DFT results

HISS predicts that Pd$_2$AgZn [Fm-3m] has a near-Fermi-level density of states (DOS, window half-width ≈ 0.2 eV) of 0.123 states/eV per atom.
DFT-r2SCAN predicts that CaMgO2 [Pmmn] (+1.6% biaxial strain in the (001) plane) has a total energy per atom referenced to zero strain of 5.253 meV atom⁻¹ and an average in-plane stress (σ$_{xx}$ + σ$_{yy}$)/2 (tensile > 0) of 4.441 GPa.
DFT-PBEsol predicts that KLu$_2$FeO$_6$ [R-3] (remark: without LO-TO splitting) has a highest optical phonon frequency at Γ of 697 cm^-1.
DFT-PBEsol gives MgHg$_3$SeTe$_3$ [R3m] (-1.6% isotropic strain within the (0001) plane) a volume per atom of 32.2 Å3/atom.
DFT (LDA) predicts that MgSc$_2$HfO$_6$ [R-3] has an E$_f$ of -3.64 eV/atom.
MACE-MPA-0 (machine-learned potential) predicts that W$_3$Fe$_5$ [P4/mmm] (pressurized to 4.5 GPa) has a volume per atom of 12.7 Å3/atom.
mBEEF predicts that CuIn$_2$ [P4/nmm] (remark: doubtful) has a near-Fermi-level density of states (DOS, window half-width ≈ 0.2 eV) of 0.358 states/eV per atom.
DFT-r2SCAN predicts that Sn$_5$S$_2$Te$_3$ [C2/m] (keeping the Ge$_5$S$_2$Te$_3$ lattice) has an average nearest-neighbour interatomic distance of 2.902 Å and a mean first-shell distance ⟨R⟩ for the Sn site of 2.959 Å.
MACE-MPA-0 (machine-learned potential) predicts that NaC [Immm] has a volume per atom of 17.7 Å3/atom. When NaC (Immm) is measured, the volume is 18.05 Å³/atom (diffraction).
PET-OMAD-S (machine-learned potential) predicts that Ti$_2$AuAgAl$_2$ [P-6m2] has a lowest optical-branch frequency at the BZ center (negative for an imaginary mode) of 66.44 cm^-1.
DFT-HSE06 gives NaTlTe$_2$ [P-6m2] (remark: doubtful) a computed minimum direct band gap of 0.691 eV.
DFT-HSE06 gives NaCuS [P63/mmc] a volume per atom of 18.0 Å3/atom.
DD-RSH-CAM gives Cu$_2$HgBrCl$_2$I [P1] (+1.6% isotropic strain within the (001) plane) a computed minimum direct band gap of 2.838 eV.
optB88-vdW gives Pb$_4$SnTe$_5$ [I4/mmm] an electron band mass of 0.13 m0.
optPBE-vdW predicts that Hf$_2$N [Pnnm] has a volume per atom of 15.5 Å3/atom.
DFT-PBEsol gives Hg$_2$Be$_3$S$_3$Te$_2$ [R3m] a computed band gap E$_g$ of 0.00 eV.
DFT-HSE06 predicts that RbKPdH2 [I4mm] has a computed band gap E$_g$ of 1.67 eV.
DFT-r2SCAN predicts that CaMg$_2$P$_2$ [P-3m1] has a m$_h$* (harmonic average over directions) of 0.376 m0 and a max. Γ phonon freq. (computed cell) of 329.7 cm^-1.
DFT-PBEsol gives VPt [P4/mmm] (+3% isotropic strain within the (100) plane) a lowest optical-branch frequency at the BZ center (negative for an imaginary mode) of 144.5 cm^-1.
DFT-HSE06 gives AgAlSiSe$_4$ [I-4] a computed band gap E$_g$ of 2.87 eV.
PET-OMAD-S (machine-learned potential) gives alpha-Ti [P6$_3$/mmc] a volume per atom of 16.7 Å3/atom. Measurements on Ti (P63/mmc) find a volume of 17.66 Å³/atom (diffraction).
AM05 gives Au2Cu3 [I4/mmm] (at 12 GPa) a near-Fermi-level density of states (DOS, window half-width ≈ 0.2 eV) of 0.284 states/eV per atom.
DFT-r2SCAN gives ScInN$_2$ [P4/nmm] (+1.5% isotropic strain within the (001) plane) a total energy per atom referenced to zero strain of 5.193 meV atom⁻¹ and an average in-plane stress (σ$_{xx}$ + σ$_{yy}$)/2 (tensile > 0) of 4.683 GPa.
PET-OMAD-S (machine-learned potential) gives MgSO$_4$ [Pmn2$_1$] an incompressibility of 77 GPa. Experiment gives MgSO4 (Cmcm) a bulk modulus of 64.11 GPa (neutron powder diffraction to 6.4 GPa at room temperature).